Computed values

## Ga2Co6Mn3Sb in P-3m1
PBEsol results
remark: doubtful: it includes the strain energy of another functional's geometry
formation enthalpy: -0.19 eV/atom

## rhombohedral perovskite lanthanum aluminate
TPSS results
electron band mass: 0.65 m₀

## Zr2SrBaO6 in Amm2
optB88-vdW results
remark: doubtful: it includes the strain energy of another functional's geometry
formation enthalpy: -3.79 eV/atom

## GaAlO3 in R-3, R-3 order with 62% unlike pairs
HSE06@PBE results
calculated energy band gap: 5.33 eV
experiment: GaAlO3 (alloy, R-3c): band gap = 6.45 eV (film, XPS energy-loss onset)

## MnSb2F12, sheet, +1.5% uniaxial strain in its plane, at right angles to a shortest lattice vector
HSE03 results
calculated energy band gap: 4.42 eV

## AuCo2BiO4 in C2/m, -1% biaxial strain in the (001) plane
PBEsol results
longest Bi bond length in the first coordination shell: 2.322 Å
perpendicular strain ε_⊥ along the (001) normal: 0.818 %

## CoIrRuTa in Pmmm, ε_[100] = -0.8%, uniaxial
PET-OMat-S (machine-learned potential) results
cell volume per atom: 14.0 Å³/atom

## TiMoN2 in P-6
PET-OMat-S (machine-learned potential) results
remark: without LO-TO splitting
highest-frequency Γ mode without LO–TO splitting: 667 cm-1

## Al3Ta2Sc2 in P6/mmm
WC results
near-Fermi-level density of states (DOS, window half-width ≈ 0.2 eV): 0.585 states/eV per atom

## cubic rubidium cadmium fluoride in Pm-3m, at the lattice parameters of KCdF3
PET-MAD-S 1.6 (machine-learned potential) results
remark: without LO-TO splitting
highest-frequency Γ mode without LO–TO splitting: 453 cm-1

## Janus SnSSe in P3m1
r2SCAN+rVV10 results
calculated energy band gap: 1.20 eV
experiment: SnSSe (alloy, P-3m1): band gap = 1.59 eV (nanostructure, diffuse reflectance)

## AlGa3In2As6 in P3m1, (0001) in-plane biaxial strain of +1%, no out-of-plane cell relaxation
PBEsol results
mean nearest-neighbor separation: 2.492 Å
shortest center-to-vertex distance in the As coordination polyhedron: 2.454 Å
longest As bond length in the first coordination shell: 2.638 Å

## LiCdC12 in P6/mmm
PBE results
remark: doubtful
lattice parameter c: 12.27 Å
mean distance between the cadmium site and the 18 closest atoms: 4.410 Å

## NiCuAl in P3m1
MACE-MPA-0 (machine-learned potential) results
C44: 50.79 GPa

## Ge2SeTe, free-standing 2D crystal, biaxial in-plane strain ε = +3%
rev-vdW-DF2 results
electron affinity (EA): 3.99 eV

## Sn3ZrS6Se2 in Cm
MACE-MPA-0 (machine-learned potential) results
remark: without LO-TO splitting
highest-frequency Γ mode without LO–TO splitting: 306 cm-1

## AlCu2ScO4 in P-3m1
SevenNet-l3i5 (machine-learned potential) results
cell volume per atom: 11.6 Å³/atom

## CrNbO4 in Cmcm
PBEsol results
remark: doubtful: it includes the strain energy of another functional's geometry
formation enthalpy: -2.42 eV/atom

## Al2AsSb in R3m, +2.4% (10-10) biaxial strain
PBE0@PBE results
calculated direct band gap: 1.380 eV

## Ni2ZnO4 in Fd-3m, spin-paired calculation
r2SCAN results
remark: doubtful: it includes the strain energy of another functional's geometry
relative energy E_rel (FM-initialized state taken as zero): 378.2 meV per Ni atom

## Ti2Hf2CN in Pm
PBE results
cell volume per atom: 14.4 Å³/atom

## Mg3Cd3S5Se in Cm
PET-OMat-S (machine-learned potential) results
cell volume per atom: 25.2 Å³/atom

## ZnCd2MgTe4 in Pmmm, at p = 3 GPa
LDA (VWN) results
near-Fermi-level density of states (DOS, window half-width ≈ 0.2 eV): 0.387 states/eV per atom

## carbon in Fd-3m, [110], [001] shear strain component = +1.8%
PBE+D4 results
mean high-frequency relative permittivity: 5.837
long-wavelength index of refraction (isotropic average): 2.416
experiment: unstrained C (diamond, Fd-3m): electronic permittivity = 5.5 (300 K), refractive index = 2.4 (visible)

## SnBeCTe in I212121, at p = 4.5 GPa
LDA results
remark: doubtful
near-Fermi-level density of states (DOS, window half-width ≈ 0.2 eV): 0.145 states/eV per atom

## rock-salt potassium hydride
PBE+D3 results
remark: without LO-TO splitting
highest-frequency Γ mode without LO–TO splitting: 456 cm-1

## CrWSn2S8, free-standing 2D crystal, biaxial in-plane strain ε = +1.5%
PBEsol results
remark: doubtful: the average over energy may be far from the value at the Fermi level itself, and can even change the other way
near-Fermi-level density of states (DOS, window half-width ≈ 0.2 eV): 0.389 states/eV per atom

## hexagonal zinc sulfide, initial structure: wurtzite
r2SCAN results
E − E(P63mc, form 1): 2.20 meV atom⁻¹

## GaInN2 in P3m1, +2.4% (0001) biaxial strain
PBEsol results
ΔE vs. the undeformed cell: 13.32 meV atom⁻¹
mean in-plane normal stress in the tension-positive convention: 6.549 GPa

## Ti2ZrBa3O9 in P4/mmm, (001) in-plane biaxial strain of -3.6%, no out-of-plane cell relaxation
PET-OMAD-S (machine-learned potential) results
ΔE vs. the undeformed cell: 48.07 meV atom⁻¹
mean in-plane normal stress in the tension-positive convention: -17.75 GPa

## FeNi in R-3m
PBEsol results
formation enthalpy: 0.01 eV/atom

## Au2Ge in P63/mmc, at the lattice parameters of Au2In
PBEsol results
near-Fermi-level density of states (DOS, window half-width ≈ 0.2 eV): 0.308 states/eV per atom